First-principles data

In experiments on MgWO4 (P2/c), the refractive index is 2.016 (at 1064 nm, middle principal value, prisms).
Task: estimate the r2SCAN+U, of the electrons alone, at long wavelengths result for monoclinic MgWO4.
Answer: Δn 0.206 and refraction index 2.015

Q: What does DFT (LDA) give for the Mg6Cu2In (111) surface (space group Immm)?
A: The workfunction is 3.99 eV.

Q: What does DD-r2SCANH with spin-orbit coupling give for ScGa7N8 (space group Cm)?
A: The calculated E_g is 3.83 eV.

Q: What does DFT-r2SCAN give for the SrBi3 (111) surface (space group Pm-3m) (remark: on (111), O next to Sr, H to Bi)?
A: The r2SCAN H2O* dissociation barrier is 1.35 eV, the r²SCAN barrier height E_b for dissociative chemisorption of gaseous H2O is 0.66 eV and the r2SCAN TS energy for H2O dissociation relative to the gas-phase molecule and clean surface is 0.662 eV.

Task: estimate the DFT-r2SCAN result for δ-Ce11O20.
Answer: calculated density 6.76 g/cc, energy above the convex hull of competing phases -2 meV per atom and E_coh per atom 6.99 eV/atom

Task: estimate the DFT-r2SCAN result for LiCuP (space group C2/m).
Answer: net spin moment 0.00 μB per atom

Task: estimate the DFT-r2SCAN result for Ba8Au5 (space group C2/m).
Answer: compression modulus 17 GPa

Task: estimate the r2SCANh result for BaCa7Ti16O40 (space group Fmm2).
Answer: net spin moment 0.00 μB per atom

Q: What does DFT-r2SCAN give for Sr4BiRuV6O22 (space group P1) (remark: the magnetic order is undecided)?
A: The net spin moment is 0.03 μB per atom.

Task: estimate the DFT-r2SCAN result for a cobalt interstitial in FeCo4Ga (space group C2/m).
Answer: single-atom cobalt binding energy in the host -4.09 eV, volume occupied by a single inserted Co atom 19.8 Å³ and change in the cell's net magnetic moment due to a single cobalt interstitial 1.86 μB

Task: estimate the r2SCAN+rVV10 result for TaSe3 (space group P2_1/m).
Answer: particle elongation (Gibbs–Wulff construction) 2.76, Wulff shape flatness 1.662, area fraction of the dominant facet family in the Wulff shape 36 %, Wulff-shape surface energy Σγ_hkl A_hkl/ΣA_hkl 0.34 J/m², nanoparticle formation energy (size 5 nm) -0.687 eV/atom and sphericity (Wulff construction) 0.74

Q: What does DFT-r2SCAN give for B11 TiAu (space group P4/nmm)?
A: The enthalpy of formation is -0.47 eV/atom.

Q: What does r2SCAN+rVV10 give for the Bi2In2Se5 (10-13) surface (space group P-3m1)?
A: The γ_surf is 0.53 J/m².

Task: estimate the DFT-r2SCAN result for fluorine at an interstitial site in Mo5B3 (space group I4/mcm).
Answer: single-atom fluorine binding energy in the host -1.02 eV, volume occupied by a single inserted F atom 9.8 Å³ and change in the cell's net magnetic moment due to a single fluorine interstitial 0.00 μB

Q: What does r2SCANh give for KLa20Ag3S32 (space group I-4)?
A: The calculated energy gap including spin-orbit interaction is 2.55 eV, the calculated density is 5.16 g/cc and the energy above the convex hull of competing phases is 20 meV per atom.

Q: What does r2SCAN+rVV10 give for wurtz-kesterite Li2ZnSnSe4?
A: The enthalpy of formation is -0.93 eV/atom.

Q: What does r2SCAN+rVV10 give for the (30-2) surface of Sc2Ti3Si4 (space group P21/c)?
A: The workfunction is 3.94 eV.

Q: What does r2SCAN+rVV10 give for the CoTe (11-22) surface (space group P6_3/mmc)?
A: The workfunction is 4.70 eV.

Q: What does r2SCAN+DMFT at 600 K with a fixed double counting give for Fe2Co3 (space group I4/mmm) (double counting: fixed, kelvin: 600)?
A: The proportion of states on the magnetic ions at the poorer edge of the DMFT band gap, defined as 0 if the gap is absent or set by a broad band is 0.00 %.

Task: estimate the r2SCAN+rVV10 result for Pr2MgSb4 (space group P-4m2).
Answer: enthalpy of formation -0.93 eV/atom

Task: estimate the DFT-r2SCAN result for Sr2CuFeO6 (space group P4/mmm).
Answer: calculated density 5.82 g/cc, energy above the convex hull of competing phases 50 meV per atom and DOS at E_F 0.29 per eV per atom

Q: What does r2SCAN+rVV10 give for LiGeSbSe3 (space group P2_1)?
A: The G-modulus is 23 GPa and the Young's modulus of elasticity is 54 GPa.

Task: estimate the r2SCAN+U result for the LiNiBO3 (20-21) surface (space group P-6) (remark: may be polar).
Answer: γ_surf 1.21 J/m²

Q: What does r2SCAN+rVV10 give for Li9SrPd3 (space group C2/m)?
A: The enthalpy of formation is -0.23 eV/atom.